First-principles data

Task: estimate the r2SCAN meta-GGA result for Cu substituting for Mg (Cu<sub>Mg</sub>) in Ag<sub>2</sub>MgSe<sub>4</sub>Te (space group Imma, #74) (1 in 4).
Answer: lattice parameter along the a axis 7.909 Å, lattice parameter b 7.959 Å, length of lattice vector c 11.30 Å, average nearest-neighbor distance at the 6-coordinate dopant site 2.699 Å and change in cell volume per atom -0.824 %

Q: What does r2SCAN meta-GGA give for Co substituting for Ni (next to 3 Ge, 3 Ni, 1 Pt and 3 Si) in Pt3Ni5Ge3Si5 (space group Cm) (1 in 10)?
A: The lattice parameter along the a axis is 10.66 Å, the lattice parameter b is 6.960 Å, the length of lattice vector c is 7.909 Å, the average nearest-neighbor distance at the 10-coordinate dopant site is 2.534 Å and the change in cell volume per atom is -0.376 %.

Task: estimate the DFT (PBEsol) result for La substituting for Y (La<sub>Y</sub>) in Ge<sub>4</sub>NiPt<sub>3</sub>Y<sub>2</sub> (space group C222, #21) (1 in 6) (remark: doubtful: the k-mesh, or the interpolation on it, may be too coarse).
Answer: lattice parameter along the a axis 5.930 Å, lattice parameter b 5.921 Å and length of lattice vector c 10.14 Å

Experiment gives N2SZr2 (P-3m1) a = 3.605, c = 6.421 Å (powder, diffraction).
Task: estimate the r2SCAN meta-GGA result for alpha-N<sub>2</sub>SZr<sub>2</sub>.
Answer: lattice parameter along the a axis 3.619 Å and length of lattice vector c 6.438 Å

Task: estimate the r2SCAN meta-GGA result for Si substituting for P (Si<sub>P</sub>) in Al<sub>2</sub>As<sub>3</sub>In<sub>2</sub>P (space group P-4m2, #115) (1 in 4).
Answer: lattice parameter along the a axis 4.113 Å, length of lattice vector c 11.83 Å, average nearest-neighbor distance at the 4-coordinate dopant site 2.565 Å and change in cell volume per atom 0.460 %

Q: What does r2SCAN meta-GGA give for Al<sub>4</sub>Mo<sub>2</sub>Sc (space group I4/mmm, #139)?
A: The lattice parameter along the a axis is 6.606 Å, the length of lattice vector c is 5.292 Å, the density is 4.958 g/cm3, the average nearest-neighbour interatomic distance is 2.644 Å and the mean separation ⟨d⟩ between aluminum and its 9 closest neighbors is 2.734 Å.

Q: What does r2SCAN meta-GGA give for P substituting for N (P<sub>N</sub>) in CNZr<sub>6</sub> (space group P-31c, #163) (1 in 4)?
A: The lattice parameter along the a axis is 5.748 Å, the length of lattice vector c is 10.77 Å, the average nearest-neighbor distance at the 6-coordinate dopant site is 2.528 Å and the change in cell volume per atom is 2.874 %.

Task: estimate the r2SCAN meta-GGA result for TaNb8 (space group I4/mmm).
Answer: lattice parameter along the a axis 9.914 Å and length of lattice vector c 3.299 Å

Q: What does r2SCAN meta-GGA give for Sn substituting for Bi in CoBiAsO5 (space group P-1) (1 in 4)?
A: The lattice parameter along the a axis is 5.249 Å, the lattice parameter b is 6.858 Å, the length of lattice vector c is 6.740 Å, the average nearest-neighbor distance at the 5-coordinate dopant site is 2.263 Å and the change in cell volume per atom is -1.371 %.

Task: estimate the r2SCAN meta-GGA result for Ti substituting for Hf (Ti<sub>Hf</sub>) in C14 HfMn<sub>2</sub> (1 in 12) (remark: doubtful).
Answer: lattice parameter along the a axis 5.106 Å, length of lattice vector c 8.282 Å, average nearest-neighbor distance at the 16-coordinate dopant site 3.007 Å and change in cell volume per atom 9.481 %

Task: estimate the r2SCAN meta-GGA result for V5Au (space group Cmmm).
Answer: lattice parameter along the a axis 4.411 Å, lattice parameter b 12.26 Å and length of lattice vector c 3.067 Å

Task: estimate the HSE06 hybrid DFT result for Hg<sub>3</sub>Te<sub>5</sub>Zn<sub>2</sub> (space group R3m, #160).
Answer: lattice parameter along the a axis 4.524 Å, length of lattice vector c 55.46 Å, density 6.947 g/cm3, average nearest-neighbour interatomic distance 2.735 Å and shortest interatomic contact 2.660 Å

Task: estimate the r2SCAN meta-GGA result for palladium silicide (Pd<sub>2</sub>Si) (space group P4/nmm, #129).
Answer: lattice parameter along the a axis 3.759 Å and length of lattice vector c 6.218 Å

Q: What does DFT (PBEsol) give for NiPd<sub>3</sub>Zn<sub>2</sub> (space group Cmmm, #65)?
A: The lattice parameter along the a axis is 4.224 Å, the lattice parameter b is 12.68 Å, the length of lattice vector c is 5.953 Å, the density is 10.60 g/cm3, the average nearest-neighbour interatomic distance is 2.563 Å and the shortest interatomic contact is 2.543 Å.

Q: What does r2SCAN meta-GGA give for Rh substituting for Pt (Rh<sub>Pt</sub>) in pyrite-type platinum pernitride (1 in 16)?
A: The lattice parameter along the a axis is 4.821 Å, the average nearest-neighbor distance at the 6-coordinate dopant site is 2.072 Å and the change in cell volume per atom is 0.053 %.

Task: estimate the r2SCAN meta-GGA result for Ir substituting for Pt (Ir<sub>Pt</sub>) (next to 3 Pd and 9 Pt) in CuPd<sub>2</sub>Pt<sub>6</sub> (space group P-6m2, #187) (4.17% Ir).
Answer: lattice parameter along the a axis 2.722 Å, length of lattice vector c 21.01 Å, average nearest-neighbor distance at the 12-coordinate dopant site 2.771 Å and change in cell volume per atom -0.276 %

Q: What does r2SCAN meta-GGA give for Bi substituting for Ir in L12 NbIr3 (1 in 24)?
A: The lattice parameter along the a axis is 3.925 Å, the average nearest-neighbor distance at the 12-coordinate dopant site is 2.863 Å and the change in cell volume per atom is 2.019 %.

Experiment gives IrV (Cmmm) a = 5.791, b = 6.756, c = 2.796 Å (diffraction, on the paper's own axes).
Task: estimate the r2SCAN meta-GGA result for α-IrV (space group Cmmm, #65).
Answer: lattice parameter along the a axis 5.744 Å, lattice parameter b 6.726 Å, length of lattice vector c 2.810 Å, density 14.88 g/cm3, average nearest-neighbour interatomic distance 2.485 Å and mean separation ⟨d⟩ between vanadium and its 11 closest neighbors 2.645 Å

Q: What does r2SCAN meta-GGA give for BaCaAu2Sb2 (space group C2/m)?
A: The lattice parameter along the a axis is 8.171 Å, the lattice parameter b is 4.720 Å, the length of lattice vector c is 8.771 Å, the density is 8.000 g/cm3, the average nearest-neighbour interatomic distance is 2.967 Å and the mean separation ⟨d⟩ between antimony and its 3 closest neighbors is 2.733 Å.

Q: What does r2SCAN meta-GGA give for Al substituting for Cr (Al<sub>Cr</sub>) in AlB2-type chromium diboride (12.5% Al)?
A: The lattice parameter along the a axis is 2.974 Å, the length of lattice vector c is 3.083 Å, the average nearest-neighbor distance at the 12-coordinate dopant site is 2.313 Å and the change in cell volume per atom is 0.470 %.

Q: What does r2SCAN meta-GGA give for Hf substituting for Zr (Hf<sub>Zr</sub>) in O<sub>2</sub>PbZr<sub>2</sub> (space group I4/mmm, #139) (25% Hf)?
A: The lattice parameter along the a axis is 3.685 Å, the length of lattice vector c is 11.96 Å and the change in cell volume per atom is -0.449 %.

Q: What does r2SCAN meta-GGA give for Pd substituting for Ni (Pd<sub>Ni</sub>) (site 1 of 3) in FeNi<sub>3</sub> (space group P4/nmm, #129) (4.17% Pd)?
A: The lattice parameter along the a axis is 2.481 Å, the length of lattice vector c is 14.32 Å, the average nearest-neighbor distance at the 12-coordinate dopant site is 2.512 Å and the change in cell volume per atom is 1.629 %.

Task: estimate the r2SCAN meta-GGA result for LaIrAl6 (space group P4/mmm).
Answer: lattice parameter along the a axis 4.294 Å and length of lattice vector c 8.422 Å

Task: estimate the r2SCAN meta-GGA result for Ge substituting for Sb in Ba6PtSb2 (space group P31m) (1 in 6).
Answer: lattice parameter along the a axis 9.055 Å, length of lattice vector c 4.996 Å, average nearest-neighbor distance at the 9-coordinate dopant site 3.549 Å and change in cell volume per atom -1.299 %

Task: estimate the DFT (PBEsol) result for In5As2Sb3 (space group C2/m).
Answer: lattice parameter along the a axis 7.091 Å, lattice parameter b 4.094 Å and length of lattice vector c 17.71 Å

Task: estimate the r2SCAN meta-GGA result for Mn substituting for vanadium (Mn<sub>V</sub>) in K2NiF4-type O<sub>4</sub>Sr<sub>2</sub>V (1 in 5).
Answer: lattice parameter along the a axis 3.803 Å, length of lattice vector c 12.62 Å, average nearest-neighbor distance at the 6-coordinate dopant site 1.909 Å and change in cell volume per atom -0.195 %

Q: What does HSE06 hybrid DFT give for Mn substituting for Si (Mn<sub>Si</sub>) in magnesium metasilicate post-perovskite (1 in 6)?
A: The lattice parameter along the a axis is 2.702 Å, the lattice parameter b is 9.104 Å, the length of lattice vector c is 6.690 Å, the average nearest-neighbor distance at the 6-coordinate dopant site is 1.881 Å and the change in cell volume per atom is 1.818 %.

Q: What does r2SCAN meta-GGA give for C<sub>7</sub>Nb<sub>2</sub>STa<sub>8</sub> (space group Cm, #8) (close pair)?
A: The lattice parameter along the a axis is 14.16 Å, the lattice parameter b is 9.058 Å, the length of lattice vector c is 10.01 Å and the d<sub>min</sub>(S–S) is 2.905 Å.

Q: What does r²SCAN+D3(BJ) give for F substituting for O (F<sub>O</sub>) in BaH<sub>4</sub>O<sub>4</sub>P<sub>2</sub> (space group Ccce, #68) (1 in 16)?
A: The lattice parameter along the a axis is 6.214 Å, the lattice parameter b is 15.33 Å, the length of lattice vector c is 6.162 Å, the mean dopant–nearest-neighbour distance is 2.375 Å and the change in cell volume per atom is 1.239 %.

Q: What does r2SCAN meta-GGA give for Fe substituting for Ru (Fe<sub>Ru</sub>) in NbO<sub>6</sub>RuSr<sub>2</sub> (space group Fm-3m, #225) (1 in 4)?
A: The lattice parameter along the a axis is 7.962 Å, the average nearest-neighbor distance at the 6-coordinate dopant site is 1.998 Å and the change in cell volume per atom is -0.129 %.

Q: What does r2SCAN meta-GGA give for CuTi<sub>2</sub>W (space group P4/mmm, #123)?
A: The lattice parameter along the a axis is 3.175 Å, the length of lattice vector c is 6.025 Å, the density is 9.380 g/cm3, the average nearest-neighbour interatomic distance is 2.698 Å and the shortest interatomic contact is 2.692 Å.

Q: What does r2SCAN meta-GGA give for Sc substituting for Mo (Sc<sub>Mo</sub>) in a sheet of MoS<sub>4</sub>W (1 in 6)?
A: The lattice parameter along the a axis is 3.225 Å, the lattice parameter b is 5.587 Å, the thickness excluding van der Waals radii is 3.104 Å, the average nearest-neighbor distance at the 6-coordinate dopant site is 2.528 Å and the relative variation of the area per atom is 2.640 %.